We ran PBEsol on HfTaC2 (space group P-3m1) and found that its density of states N(E) averaged over approximately EF ± 0.2 eV is 0.290 states/eV per atom, its mean Fermi velocity ⟨vF⟩ is 6.077 10⁵ m/s, its Hill-averaged shear modulus GH is 166.8 GPa, its Young's modulus (Voigt–Reuss–Hill average) is 414.0 GPa, its elastic constant C11 is 499.8 GPa and its elastic constant C12 is 129.6 GPa. In experiments on HfTaC2 (alloy, Fm-3m), the Young's modulus is 549 GPa (95.7% dense).

We ran PBEsol on NaCdSi (space group P4/nmm, #129) and found that its density of states N(E) averaged over approximately EF ± 0.2 eV is 0.392 states/eV per atom, its direction-averaged Drude plasma frequency is 4.598 eV, its ωp (basal plane) is 5.325 eV, its Drude plasma energy ħω_p along the c axis is 2.587 eV, its (ρλ)_avg over directions is 17.31 10⁻¹⁶ Ω m² and its basal-plane resistivity scaling figure of merit (ρ0λ) is 13.35 10⁻¹⁶ Ω m².

We ran r2SCAN on TaWAl4 (space group P4/mmm, #123) and found that its density of states N(E) averaged over approximately EF ± 0.2 eV is 0.709 states/eV per atom, its direction-averaged Drude plasma frequency is 4.796 eV, its ωp (basal plane) is 5.409 eV, its Drude plasma energy ħω_p along the c axis is 3.242 eV, its (ρλ)_avg over directions is 10.04 10⁻¹⁶ Ω m² and its basal-plane resistivity scaling figure of merit (ρ0λ) is 8.130 10⁻¹⁶ Ω m².

When delta-HfN (-0.8% uniaxial strain along [110]) is calculated with PBE, the density of states N(E) averaged over approximately EF ± 0.2 eV is 0.308 states/eV per atom, the mean Fermi velocity ⟨vF⟩ is 10.72 10⁵ m/s, the direction-averaged Drude plasma frequency is 9.127 eV, the (ρλ)_avg over directions is 6.681 10⁻¹⁶ Ω m², the strain-induced change in total energy is 0.905 meV per atom and the uniaxial tensile stress (negative in compression) is -2.945 GPa. As measured, HfN (Fm-3m) has a plasma energy of 8.01 eV (film, 295 K, Drude-Lorentz fit to published optical spectra).

When TiP-type ZrAs (space group P63/mmc, #194) (+3.6% biaxial strain in the (0001) plane) is calculated with PBE, the density of states N(E) averaged over approximately EF ± 0.2 eV is 0.356 states/eV per atom.

When alpha-Mg is calculated with PBE, the density of states N(E) averaged over approximately EF ± 0.2 eV is 0.432 states/eV per atom, the direction-averaged Drude plasma frequency is 7.755 eV, the ωp (basal plane) is 7.542 eV, the Drude plasma energy ħω_p along the c axis is 8.164 eV, the (ρλ)_avg over directions is 9.406 10⁻¹⁶ Ω m² and the basal-plane resistivity scaling figure of merit (ρ0λ) is 9.864 10⁻¹⁶ Ω m².

When AlB2-type HfB2 (space group P6/mmm) (at 10 GPa) is calculated with LDA, the density of states N(E) averaged over approximately EF ± 0.2 eV is 0.096 states/eV per atom, the Hill-averaged shear modulus GH is 286.9 GPa, the Young's modulus (Voigt–Reuss–Hill average) is 661.1 GPa, the elastic constant C11 is 708.8 GPa, the elastic constant C12 is 95.19 GPa and the elastic constant C13 is 172.9 GPa. Measurements on HfB2 (hexagonal, P6/mmm) at ambient pressure find a shear modulus of 236 GPa (average shear modulus) and a Young's modulus of 480 GPa.

When PtCu3 (space group P-6m2, #187) is calculated with RPBE, the density of states N(E) averaged over approximately EF ± 0.2 eV is 0.356 states/eV per atom and the mean Fermi velocity ⟨vF⟩ is 8.427 10⁵ m/s.

When D022 NbPd3 (space group I4/mmm, #139) is calculated with PBEsol, the density of states N(E) averaged over approximately EF ± 0.2 eV is 0.465 states/eV per atom, the mean Fermi velocity ⟨vF⟩ is 4.591 10⁵ m/s, the ωp (basal plane) is 4.806 eV, the Drude plasma energy ħω_p along the c axis is 3.694 eV, the basal-plane resistivity scaling figure of merit (ρ0λ) is 11.65 10⁻¹⁶ Ω m² and the out-of-plane (c-axis) ρλ product is 17.99 10⁻¹⁶ Ω m².

We ran PBE on Nb2InC (space group P63/mmc, #194) (on the lattice of Nb2AlC) and found that its density of states N(E) averaged over approximately EF ± 0.2 eV is 0.414 states/eV per atom.

When ScAgSn (space group F-43m, #216) is calculated with SCAN, the density of states N(E) averaged over approximately EF ± 0.2 eV is 0.106 states/eV per atom.

When LaRu2Si2 (space group I4/mmm, #139) is calculated with r2SCAN, the density of states N(E) averaged over approximately EF ± 0.2 eV is 0.390 states/eV per atom, the direction-averaged Drude plasma frequency is 4.171 eV, the ωp (basal plane) is 3.371 eV, the Drude plasma energy ħω_p along the c axis is 5.427 eV, the (ρλ)_avg over directions is 17.02 10⁻¹⁶ Ω m² and the basal-plane resistivity scaling figure of merit (ρ0λ) is 25.28 10⁻¹⁶ Ω m².

When RuIrGeV (space group P4mm, #99) is calculated with LDA, the density of states N(E) averaged over approximately EF ± 0.2 eV is 0.855 states/eV per atom and the mean Fermi velocity ⟨vF⟩ is 3.736 10⁵ m/s.

We ran PBE on L12 TaCo3 (-1% uniaxial strain along [001]) and found that its density of states N(E) averaged over approximately EF ± 0.2 eV is 0.991 states/eV per atom, its mean Fermi velocity ⟨vF⟩ is 2.455 10⁵ m/s, its strain-induced change in total energy is 1.026 meV per atom and its uniaxial tensile stress (negative in compression) is -2.559 GPa.

We ran vdW-DF-cx on rock-salt ZrN (space group Fm-3m, #225) (+1.5% uniaxial strain along [110], other dimensions held) and found that its density of states N(E) averaged over approximately EF ± 0.2 eV is 0.333 states/eV per atom, its mean Fermi velocity ⟨vF⟩ is 10.11 10⁵ m/s, its direction-averaged Drude plasma frequency is 8.770 eV and its (ρλ)_avg over directions is 6.658 10⁻¹⁶ Ω m². When ZrN (Fm-3m) is measured, the plasma energy is 7.35 eV (film, 295 K, Drude-Lorentz fit to published optical spectra).

When Nb2BAs (space group P63/mmc, #194) is calculated with revPBE, the density of states N(E) averaged over approximately EF ± 0.2 eV is 0.293 states/eV per atom.